DFT results

Task: estimate the HSE06 hybrid DFT result for Ni2PdHfGe2 [P4mm, No. 99] (+3% biaxial strain in the (001) plane).
Answer: calculated band gap 0.00 eV

Q: What does Hartree-Fock give for NbAlO4 [F-43m, No. 216]?
A: The calculated band gap is 13.58 eV.

Task: estimate the PBE0 result for SrMgO2 [P3121].
Answer: calculated band gap 5.50 eV

Q: What does HSE06 hybrid DFT give for Cu5Ag [P-62m, No. 189] (on the lattice of AgZn5)?
A: The calculated band gap is 0.00 eV.

Q: What does B3PW91 give for chalcopyrite MgSiAs2 [I-42d] (+1.5% biaxial strain in the (001) plane)?
A: The calculated band gap is 2.15 eV.
When unstrained MgSiAs2 (I-42d) is measured, the band gap is 1.83 eV.

Q: What does HSE06 hybrid DFT give for Ni5Ta [Cmmm, No. 65] (-2.25% biaxial strain in the (001) plane, other dimensions held)?
A: The calculated band gap is 0.00 eV.

Task: estimate the HISS+SOC result for In2Cd2Ag2TeSe5 [P1, No. 1].
Answer: calculated band gap 1.09 eV

Task: estimate the rVV10 result for H [P6_3/mmc, No. 194] (at 4 GPa).
Answer: calculated band gap 6.40 eV
When H2 (solid, P63/mmc) at ambient pressure is measured, the band gap is 15.0 eV (solid molecular hydrogen).